Tersoff (force field) run on ordered Si₀.₅Ge₀.₅ (#53), [100]–[010] shear strain: +3% (remark: without LO-TO splitting) finished: top optical phonon = 518 cm-1; vs measured: Si0.5Ge0.5 (diamond-type random alloy, Fd-3m): highest zone-centre phonon = 490 cm⁻¹ (film, 300 K, Raman scattering)
RPBE run on FeCoPdNi (Pmmm) finished: net moment = 1.4 μB/atom; vs measured: FeCoPdNi (alloy, Fm-3m): saturation moment per atom = 1.453 μB (50 K, isothermal magnetization)
DFT (PBEsol) run on LaNi₂Zn (#194), biaxially strained by +3% in the (101̄0) plane, cell otherwise fixed finished: density of states within about 0.4 eV of the Fermi level = 0.707 states/eV per atom
DFT-LDA run on CaPbPt₃O₈ (#160), uniaxially strained by +1.5% along [112̄0] finished: mean transverse strain = -0.595 %
HSE06@PBE run on AlB₃N₄ (#25) finished: computed smallest direct gap = 4.662 eV
DFT (PBE) run on Tm3Ni7B2 (P63/mmc) finished: volume = 13 Å³/atom
DFT-LDA run on marcasite-type OsP2 (Pnnm), +2% uniaxial strain along [100] finished: energy relative to the unstrained cell = 6.365 meV/atom, uniaxial stress, positive in tension = 7.099 GPa
DFT (PBE) run on BaMg₂Pb₂ (#129), biaxial ε∥ = -0.75%, (001) plane finished: density of states within about 0.2 eV of the Fermi level = 0.217 states/eV per atom
DFT (PBE) run on L11 PtCu (#166) finished: lattice constant a = 2.740 Å, lattice constant c = 12.96 Å, density = 15.29 g/cm³, mean distance to the nearest neighbour = 2.677 Å; vs measured: a = 2.7, c = 12.9 Å (L1_1 (rhombohedral, ordered)); PtCu (rhombohedral mineral, R-3m): density = 15.63 g/cm³ (calculated from X-ray cell)
PBEsol+D3(BJ) run on ordered Sn₀.₂₅Si₀.₇₅O₂ (#115) finished: computed smallest direct gap = 3.658 eV
GFN1-xTB (tight binding) run on rocksalt silver iodide, biaxial ε∥ = +0.8%, (001) plane finished: volume = 29 Å³/atom; vs measured: unstrained AgI (P6mm): volume = 34.45 Å³/atom (diffraction)
DFT-LDA run on ZnSnO₂ (#11) finished: mean electron mass = 0.44 m_e